DFT results

| formula | space group | case | method | remark | volume [Å³ per atom] | experimental value |
|---|---|---|---|---|---|---|
| MgSrCa2 | Cmmm, No. 65 | - | PET-MAD-S 1.6 (machine-learned potential) | - | 40.6 | - |
| MoSi2-type Au2Al | - | - | EAM (force field) | - | 17.4 | - |
| HgZnSe2 | I-42d | - | DFT-PBEsol | - | 25.3 | - |
| TaGe2 | Fddd | - | DFT-PBEsol | - | 15.9 | TaGe2 (P6222): volume 15.79 Å³/atom (diffraction) |
| orthorhombic SiS2 | Ibam | - | rev-vdW-DF2 | - | 24.1 | volume 24.65 Å³/atom (diffraction) |
| InFeF6 | R-3, No. 148 | - | DFT-r2SCAN | not the ground state; doubtful: two programs disagree under PBEsol | 13.6 | - |
| SnPb5S2Te4 | Pm, No. 6 | -2.4% biaxial strain in the (100) plane | PET-OMAD-S (machine-learned potential) | - | 29.7 | - |
| CuAl3 | P21/m | - | EAM (force field) | - | 15.5 | - |
| AgBTeSe | I2_12_12_1, No. 24 | - | DFT-r2SCAN | - | 21.6 | - |
| GaAgSc | P-6m2, No. 187 | - | rSCAN | - | 18.4 | - |
| K2TeO4 | I4/mmm | - | DFT-r2SCAN | - | 14.8 | K2TeO4 (Pnma): volume 18.52 Å³/atom (diffraction) |
| ZrTi2AlB | P4/mmm | - | MS-B86bl | - | 17.0 | - |
| In2Te5 | I4/m | - | PET-OMAD-S (machine-learned potential) | - | 33.1 | In2Te5 (C2/c): volume 35.19 Å³/atom (diffraction) |
| Al3Ru2Ni | P-3m1, No. 164 | - | DFT-PBEsol | - | 12.7 | - |
| Mo3S3Se2Te | P3m1 | - | r2SCAN+D3(BJ) | - | 19.8 | - |
| Ba2STe | R3m, No. 160 | - | DFT-r2SCAN | - | 50.8 | - |
| PbHgS | Pmn2_1, No. 31 | - | DFT (LDA) | - | 27.3 | - |
| Zr3Se2Te4 | P-3m1 | - | rVV10 | - | 29.5 | - |
| ZnSbS3 | C2/m, No. 12 | - | HSE06+D3(BJ) | doubtful: it relaxed to a cell whose proportions differ from the given one's by over 8% | 21.4 | - |
| InHf2N | R3m, No. 160 | - | optB88-vdW | - | 16.9 | - |
| ZrS2 | R-3m, No. 166 | - | optB88-vdW | - | 23.1 | - |
| NbPt3 | Pm-3m | - | DFT-HSE06 | - | 15.5 | NbPt3 (P21/m): volume 15.35 Å³/atom (diffraction) |
| Ga4Ti2Y | I4/mmm, No. 139 | - | DFT-r2SCAN | - | 17.6 | volume 17.65 Å³/atom (diffraction) |
| V4C2AsP3 | Pm, No. 6 | - | r2SCAN+D3(BJ) | - | 11.7 | - |